In<sub>4</sub>NP<sub>3</sub> (space group R3m), +3% biaxial strain in the (0001) plane, other dimensions held by DFT-r2SCAN (remark: without LO-TO splitting) -> top zone-centre optical mode 489 cm-1
BaCaAu<sub>2</sub>Ag<sub>2</sub> (space group P-3m1), at 8 GPa by DFT-PBEsol (remark: without LO-TO splitting) -> top zone-centre optical mode 208 cm-1
AgNbMoAl (space group P4mm) by DFT-PBEsol (remark: without LO-TO splitting) -> top zone-centre optical mode 274 cm-1
Nb<sub>2</sub>Tl (space group I4/mmm) by DFT-HSE06 (remark: without LO-TO splitting) -> top zone-centre optical mode 219 cm-1
Li2LaGaO4 (space group I-42m) by DFT-HSE06 (remark: without LO-TO splitting) -> top zone-centre optical mode 635 cm-1
Ga<sub>2</sub>PSb (space group R3m) by DFT-r2SCAN (remark: without LO-TO splitting) -> top zone-centre optical mode 357 cm-1
Fr2NbSeCl5 (space group I4mm) by DFT-PBEsol (remark: without LO-TO splitting) -> top zone-centre optical mode 334 cm-1
β-TaNO by DFT-r2SCAN (remark: without LO-TO splitting) -> top zone-centre optical mode 845 cm-1 [experiment: highest zone-centre phonon 835 cm⁻¹ (powder, Raman at ambient conditions)]
K<sub>2</sub>CdPbO<sub>4</sub> (space group I-42m) by DFT-PBEsol (remark: without LO-TO splitting) -> top zone-centre optical mode 543 cm-1
VPd<sub>3</sub>Au<sub>2</sub> (space group Cmmm) by DFT-PBEsol (remark: not the ground state; without LO-TO splitting) -> top zone-centre optical mode 221 cm-1
InB<sub>3</sub>N<sub>2</sub>As<sub>2</sub> (space group P3m1) by PET-MAD-S 1.6 (machine-learned potential) (remark: without LO-TO splitting) -> top zone-centre optical mode 952 cm-1
In<sub>2</sub>Ga<sub>4</sub>PAs<sub>5</sub> (space group Pmm2), -3.6% uniaxial strain along [001] by DFT-PBEsol (remark: without LO-TO splitting) -> top zone-centre optical mode 359 cm-1
TiCu2Al (space group Fm-3m), +1% biaxial strain in the (110) plane by DFT-r2SCAN (remark: without LO-TO splitting) -> top zone-centre optical mode 301 cm-1
boron nitride (BN) (space group P-6m2), -1.5% uniaxial strain along [1-100] by rVV10 (remark: without LO-TO splitting) -> top zone-centre optical mode 1373 cm-1 [experiment: unstrained BN (hexagonal, AA' stacking, P63/mmc): highest zone-centre phonon 1366 cm⁻¹ (Raman spectroscopy)]
CdGeBi2 (space group I-42d) by DFT (LDA) (remark: without LO-TO splitting) -> top zone-centre optical mode 189 cm-1
selenium monosulfide (SeS) (space group P1), +3% biaxial strain in the (010) plane by rVV10 (remark: doubtful: it relaxed to a cell whose proportions differ from the given one's by over 8%; without LO-TO splitting) -> top zone-centre optical mode 378 cm-1
BaCaTe2 (space group R-3m) by PET-OMAD-S (machine-learned potential) (remark: without LO-TO splitting) -> top zone-centre optical mode 182 cm-1
TlNaCdSnS<sub>4</sub> (space group I-4) by revPBE0+SOC (remark: without LO-TO splitting) -> top zone-centre optical mode 350 cm-1
MgCd<sub>2</sub>Zn<sub>2</sub>O<sub>5</sub> (space group R3m), +1% biaxial strain in the (10-10) plane by DFT-r2SCAN (remark: without LO-TO splitting) -> top zone-centre optical mode 621 cm-1
LaAuO<sub>2</sub> (space group R-3m), +1.5% biaxial strain in the (0001) plane, other dimensions held by DFT-r2SCAN (remark: without LO-TO splitting) -> top zone-centre optical mode 621 cm-1
InAl3P3As (space group P3m1) by DFT-r2SCAN (remark: without LO-TO splitting) -> top zone-centre optical mode 456 cm-1
Na2AcLuSe4 (space group P2/m) by DFT-PBEsol (remark: without LO-TO splitting) -> top zone-centre optical mode 179 cm-1
YSi<sub>2</sub>TaO<sub>8</sub> (space group I-4m2) by DFT-PBEsol (remark: without LO-TO splitting) -> top zone-centre optical mode 1046 cm-1
BaCuAs (space group P-6m2), on the lattice of BaPdAs by DFT-HSE06 (remark: without LO-TO splitting) -> top zone-centre optical mode 172 cm-1
zinc-blende GaAs (space group F-43m), +0.75% shear strain between [110] and [001] by GFN1-xTB (tight binding) (remark: without LO-TO splitting) -> top zone-centre optical mode 214 cm-1 [experiment: unstrained GaAs (F-43m): highest zone-centre phonon 269.1 cm⁻¹ (polycrystal, 295 K, micro-Raman)]
Ti3Ir2CoAl3 (space group P-62m) by DFT-r2SCAN (remark: without LO-TO splitting) -> top zone-centre optical mode 390 cm-1
Rb<sub>2</sub>LaScS<sub>4</sub> (space group P2/m) by r²SCAN+D3(BJ)-ATM (remark: without LO-TO splitting) -> top zone-centre optical mode 284 cm-1
La<sub>2</sub>Ir<sub>2</sub>GeSi (space group P4mm) by PET-MAD-S 1.6 (machine-learned potential) (remark: without LO-TO splitting) -> top zone-centre optical mode 320 cm-1
ScIrGa<sub>5</sub> (space group P4/mmm) by DFT-HSE06 (remark: without LO-TO splitting) -> top zone-centre optical mode 259 cm-1
PbZnSnS3 (space group P3m1) by DFT-PBEsol (remark: without LO-TO splitting) -> top zone-centre optical mode 253 cm-1
InSnSb (space group P3m1), -0.75% uniaxial strain along [0001] by DFT-HSE06 (remark: without LO-TO splitting) -> top zone-centre optical mode 128 cm-1
HgIn<sub>4</sub>Sb<sub>4</sub>S (space group R3m), +1% uniaxial strain along [1-100] by DFT-PBEsol (remark: without LO-TO splitting) -> top zone-centre optical mode 291 cm-1